GW (G0W0 from PBE) predicts that GaAlAs2 in P3m1, #156 has a calculated band gap of 1.31 eV. LDA+SOC predicts that Ge2SSe in P4/mmm, #123 has a calculated band gap of 0.00 eV. Experiment gives Ge2SSe (alloy, Pnma) a band gap of 1.28 eV (optical absorption). LDA gives MgO in Fm-3m (+1.5% biaxial strain in the (111) plane) a calculated band gap of 4.47 eV. Measurements on unstrained MgO (Fm-3m) find a band gap of 7.8 eV. r²SCAN+SOC gives SnC5Si2 in P3m1, #156 a calculated band gap of 0.00 eV.